TiSn3SSe7 (P3m1), at 3 GPa | HSE06+D3(BJ) | theoretical direct band gap 0.823 eV
Sc$_{4}$P$_{2}$Se$_{3}$ (C2/m) | DFT (PBEsol) | formation enthalpy -1.5 eV atom⁻¹
BaAgAl2 (R-3m) | MS-PBEl | average volume per atom 27 Å³ per atom
CdPb$_{5}$SeTe$_{5}$ (P3m1), biaxial ε$_{∥}$ = -2.4%, (0001) plane | HSE06 hybrid DFT | theoretical direct band gap 1.119 eV | hole effective mass (harmonic mean over directions) 0.176 m0 | strain-induced change in total energy 8.156 meV per atom | ⟨σ$_{∥}$⟩ (tension positive) -1.649 GPa
MoV$_{3}$Ti$_{2}$ (R$\bar{3}$m) | RPA@r2SCAN | formation enthalpy 0.0 eV atom⁻¹
NiSn$_{2}$F$_{6}$ (P$\bar{3}$), spins antiparallel between neighbouring (0001) planes | rVV10 | total magnetic moment per atom 0.0 μB per atom
orthorhombic BaCaHgP2 (Cmc21, orthorhombic) | r2SCAN meta-GGA | average electron effective mass 0.20 m0
AlLaO (P4/nmm), (001)-plane biaxial strain: +2%, cell clamped out of plane | PET-OMat-S (machine-learned potential) | strain-induced change in total energy 6.596 meV per atom | ⟨σ$_{∥}$⟩ (tension positive) 2.256 GPa
MoNb$_{2}$TaS$_{8}$ (Pmm2), under 1 GPa pressure | r2SCAN+D3(BJ) | lattice parameter along the a axis 3.282 angstrom | lattice constant b 12.03 angstrom | cell parameter along the c axis 5.692 angstrom | ρ$_{calc}$ 5.315 g/cm3 | average nearest-neighbour interatomic distance 2.439 angstrom | shortest S–X distance (X in the first shell) 2.422 angstrom
Co$_{3}$FeSc$_{4}$ (P4/mmm) | SevenNet-l3i5 (machine-learned potential) | formation enthalpy -0.3 eV atom⁻¹
Cs2LiInCl6 (Fm-3m) | DFT (PBEsol) | average volume per atom 27 Å³ per atom; vs measured: Cs2LiInCl6 (R-3m): volume 28.02 Å³/atom (diffraction)
Ga$_{2}$AsBi (I$\bar{4}$2d), under 3 GPa pressure | optPBE-vdW | average volume per atom 27 Å³ per atom